DFT results

Calculations on hexagonal ScS in P6₃/mmc, No. 194 with r2SCAN meta-GGA yield an unscreened Drude plasma frequency ħω_p of 2.81 eV, a minimum unscreened plasma energy over polarizations of 1.84 eV, a lowest plasmon energy of 2.94 eV, an above-plasmon transparency window width of 0.00 eV, a −ε′/ε″ (633 nm) of 1.1 and a solar-weighted absorptance of an optically thick sample of 37 %.
Calculations on monoclinic La₃Al₂VO₉ in C2/m, No. 12 with r2SCAN+U yield a bulk modulus K of 204 GPa.
With r2SCAN meta-GGA, we obtain for SrMgAl2Sn in Imm2 a L* value of 80, a CIELAB red-green coordinate a* of -2, a b* value of -1 and a C*ab of 2.
With r2SCAN meta-GGA, we obtain for monoclinic RaCmF₅ in C2/c, No. 15 a largest spin magnetic moment in an atom-centered sphere of 6.45 μB.
Calculations on tetragonal SrCoN in P4₂/mmc, No. 131 with r2SCAN meta-GGA yield an ωp of 0.59 eV, an rms electron group velocity at EF of 2.33 ×10⁵ m/s, a bulk resistivity × electron mean free path of 477 ×10⁻¹⁶ Ω m², a minimum unscreened plasma frequency of 0.30 eV, a max. plasma freq. of 0.93 eV and a product of resistivity and electron mean free path along the most favourable axis of 258 ×10⁻¹⁶ Ω m².
Calculations on tetragonal RhIrPt₂ in I4̄m2, No. 119 with r2SCAN meta-GGA yield an orbital-resolved DOS at EF for Rh 4d (eV⁻¹ per Rh atom) of 1.52, an orbital-resolved DOS at EF for Ir 5d (eV⁻¹ per Ir atom) of 1.45 and an orbital-resolved DOS at EF for Pt 5d (eV⁻¹ per Pt atom) of 0.92.
Calculations on orthorhombic BaVS₃ in Pnma, No. 62 with r2SCAN meta-GGA yield an E_hull of 9 meV per atom, an atomisation energy per atom of 4.78 eV/atom and a mass density of 3.98 g/cm^3. Measurements on BaVS3 (hexagonal, P63/mmc) find a density of 4.28 g/cm³ (X-ray diffraction).
With r2SCAN meta-GGA, we obtain for CaB2C2 in P4/mbm a boron 2p occupation number per atom of 2.3, a carbon 2p occupation number per atom of 3.6 and a mean energy of the filled carbon 2p states measured from the Fermi level of -3.83 eV.
With r2SCAN meta-GGA, we obtain for orthorhombic Tl₂Fe₃S₄ in Ibam, No. 72 a magnetic moment per atom of 0.00 μB/atom.
With r2SCAN+rVV10, we obtain for trigonal Bi₂Sn₂Te₅ in P3̄m1, No. 164 a bulk modulus K of 30 GPa.
With r2SCAN meta-GGA, we obtain for orthorhombic BaLaSn₂ in Cmcm, No. 63 a G of 25.8 GPa, a tensile modulus of 63.7 GPa, a negative ratio of transverse to axial strain of 0.23, a mass density of 5.89 g/cm^3, a modulus of hydrostatic compression of 39.1 GPa and a universal elastic anisotropy index of 0.30.
Calculations on tetragonal CaLa₂Cu in P4/mmm, No. 123 with r2SCAN meta-GGA yield a formation energy of -0.03 eV/atom.
With r2SCAN meta-GGA, we obtain for orthorhombic Ta₄W₃Pd in Pmmm, No. 47 an orbital-resolved DOS at EF for Ta 5d (eV⁻¹ per Ta atom) of 0.71, an orbital-resolved DOS at EF for W 5d (eV⁻¹ per W atom) of 0.58 and an orbital-resolved DOS at EF for Pd 4d (eV⁻¹ per Pd atom) of 0.57.
With r2SCAN+rVV10, we obtain for monoclinic Bi₂Se₃ in C2/m, No. 12 a calculated Eg (direct) of 1.13 eV and a calculated fundamental gap including spin–orbit effects of 0.61 eV. In experiments on Bi2Se3 (quintuple-layer structure, R-3m), the band gap is 0.3 eV (ARPES). In experiments on Bi2Se3 (tetradymite, R-3m), the band gap is 0.27 eV (298 K).
Calculations on rhombohedral ZnScTe in R3̄m, No. 166 with r2SCAN+rVV10 yield a tellurium 5p occupation number per atom of 4.7 and a mean energy of the filled tellurium 5p states measured from the Fermi level of -3.05 eV.
With r2SCAN meta-GGA, we obtain for trigonal YAcPuO₆ in P3̄1c, No. 163 an in-plane electron effective mass m*ab of 25 m_e and an effective electron mass in the c direction of 27 m_e.
With r2SCAN meta-GGA, we obtain for monoclinic Ag₃HfF₇ in Cm, No. 8 a mh* (4° from a) of 4.5 m_e.
With r2SCAN meta-GGA, we obtain for hexagonal GdPtP in P6̄m2, No. 187 an ωp of 3.71 eV, an rms electron group velocity at EF of 6.15 ×10⁵ m/s, a bulk resistivity × electron mean free path of 24.0 ×10⁻¹⁶ Ω m², a minimum unscreened plasma frequency of 3.38 eV, a max. plasma freq. of 3.87 eV and a product of resistivity and electron mean free path along the most favourable axis of 23.6 ×10⁻¹⁶ Ω m².
Calculations on monoclinic PuSn₂I₆ in C2/m, No. 12 with r2SCAN+rVV10 yield a mean Pu Bader volume of 25.3 Å^3, a mean Sn Bader volume of 25.4 Å^3 and a mean I Bader volume of 49.0 Å^3.
With r2SCAN meta-GGA, we obtain for La2AgGa in P4/mmm a magnetic moment per atom of 0.08 μB/atom.
With r2SCAN+rVV10, we obtain for rhombohedral Sr₂IrZn in R3m, No. 160 a wavelength of the dip in reflectivity of 530 nm and a reflectivity at the dip wavelength of 42 %.
With r2SCAN+rVV10, we obtain for monoclinic LaInBi₃ in P2₁/m, No. 11 an ωp of 2.93 eV, an rms electron group velocity at EF of 5.84 ×10⁵ m/s, a bulk resistivity × electron mean free path of 36.0 ×10⁻¹⁶ Ω m², a minimum unscreened plasma frequency of 1.91 eV, a max. plasma freq. of 3.97 eV and a product of resistivity and electron mean free path along the most favourable axis of 21.0 ×10⁻¹⁶ Ω m².
With HSE06 hybrid DFT, we obtain for monoclinic AgPbAsS₃ in P2₁/c, No. 14 a calculated Eg (direct) of 2.09 eV, a calculated fundamental gap including spin–orbit effects of 1.84 eV and a calculated minimum direct band gap with spin-orbit coupling of 1.86 eV.
With r2SCAN+rVV10, we obtain for orthorhombic BaNiNpSe₃ in Cmcm, No. 63 a mean Ba Bader volume of 26.5 Å^3, a mean Ni Bader volume of 14.5 Å^3, a mean Np Bader volume of 20.6 Å^3 and a mean Se Bader volume of 30.4 Å^3.
Calculations on tetragonal Co₂Zn in I4/mmm, No. 139 with r2SCAN meta-GGA yield an imaginary dielectric function ε2 (interband only) at 0.5 eV of 29, an imaginary dielectric function ε2 (interband only) at 0.75 eV of 17, an imaginary dielectric function ε2 (interband only) at 1 eV of 15, an imaginary dielectric function ε2 (interband only) at 1.25 eV of 17, an imaginary dielectric function ε2 (interband only) at 1.5 eV of 16 and an imaginary dielectric function ε2 (interband only) at 2 eV of 16.
Calculations on MoIr2Ge3 in Pmc21 with HSE06 hybrid DFT yield a calculated electronic band gap of 0.00 eV.
Calculations on triclinic Ag₇AlF₁₂ in P1̄, No. 2 with r2SCAN meta-GGA yield a bulk modulus K of 51 GPa.
With r2SCAN meta-GGA, we obtain for tetragonal YPd₁₄Bi in P4/mmm, No. 123 a NN Pd–Pd separation of 2.78 Å, a nearest-neighbour Pd–Bi distance of 2.84 Å and a nearest-neighbour Y–Pd distance of 2.84 Å.
Calculations on orthorhombic Rb₂VO(P₂O₇) in Pnma, No. 62 with r2SCAN+U shifted to the HSE06 gap yield a refractive index n (λ → ∞) of 1.59, a high-frequency dielectric constant ε∞ of 2.51, a refractive index at 589 nm of 1.60, a long-wavelength refractive-index anisotropy of 0.091, a birefringence at 589 nm of 0.097 and a constringence of 57.
Calculations on hexagonal LaAl₃ in P6₃/mmc, No. 194 with r2SCAN meta-GGA yield a real relative permittivity (n² − k²) at 633 nm of -11 and an ε2 at 633 nm of 25.
Calculations on Ba2AuGe in Cmcm with r2SCAN meta-GGA yield a ρλ along the worst axis of 341 ×10⁻¹⁶ Ω m².
With r2SCAN+rVV10, we obtain for tetragonal C₂₄H₂₀BNa in I4̄2m, No. 121 an average net Bader charge per Na atom of 0.91 e, an average net Bader charge per B atom of 1.99 e, an average net Bader charge per C atom of -0.15 e and an average net Bader charge per H atom of 0.04 e.